Calculated properties

[r²SCAN] CeTi7O16 (Cm, no. 8): static dielectric constant = 35.1
[r2SCAN+rVV10] MoTe2O7 (Pmn2_1, no. 31): static dielectric constant = 20.1
[r2SCAN, with HSE06's ε∞] delta-Gd2Si2O7 (Pnma, no. 62): static dielectric constant = 10.2
[HSE] Sc2HfO5 (Cmcm, no. 63): static dielectric constant = 12.3
[r²SCAN] Ba4Au2Sc2HfO8 (I4/mmm, no. 139): static dielectric constant = 24.1
[r²SCAN] SrTi2O5 (Cmcm): static dielectric constant = 17.6
[HSE] rhombohedral LaAlO3: static dielectric constant = 26.2; vs expt.: static permittivity 23.4 (rhombohedral perovskite, ceramic, 298 K, microwave frequency)
[r2SCAN+U] BaMoO4 (Pna2_1, no. 33): static dielectric constant = 9.6; vs expt.: BaMoO4 (I41/a): static permittivity 8.6 (polycrystal, microwave dielectric measurement)
[r²SCAN] ScGaO3 (Pna2_1, no. 33): static dielectric constant = 14.9
[r2SCAN+rVV10] In2Te2Se (Cc, no. 9): static dielectric constant = 12.4
[HSE] CdHfTa2O8 (C2/c): static dielectric constant = 20.6
[HSE] Hf2TaO5N (P2_1/c, no. 14): static dielectric constant = 19.0
[r²SCAN] MgZrTa2O8 (C2/c, no. 15): static dielectric constant = 20.5; vs expt.: MgZrTa2O8 (alloy, P2/c): static permittivity 22.76 (microwave dielectric measurement)
[r2SCAN, with HSE06's ε∞] Gd2MgHfO6 (P2_1/m, no. 11): static dielectric constant = 23.0
[r²SCAN] Ca2LuTaO6 (Pc, no. 7): static dielectric constant = 21.9
[r²SCAN] BaSr2O3 (Immm, no. 71): static dielectric constant = 28.4
[r²SCAN] Ba4Au2WO6 (P-3m1, no. 164): static dielectric constant = 20.1
[r²SCAN] Sr3LaTa3O11(O2) (P1, no. 1): static dielectric constant = 37.6
[r²SCAN] pyrochlore Lu2Ge2O7 (Fd-3m): static dielectric constant = 18.3
[r2SCAN+U] La2MoO6 (I4_1/acd, no. 142): static dielectric constant = 15.0
[HSE] YHfTaO6 (Pna2_1, no. 33): static dielectric constant = 22.6
[HSE] La2MgGeO6 (R-3): static dielectric constant = 26.7
[HSE] LaHfTaO6 (P2_12_12_1, no. 19): static dielectric constant = 25.6
[PBE0] ScGa3O6 (R3): static dielectric constant = 15.6